Measurements on CaGeO3 (Pnma) find a volume of 10.32 Å³/atom (diffraction). According to HSE06, CaGeO3 (space group R-3c) has a volume per atom of 10.3 Å³/atom.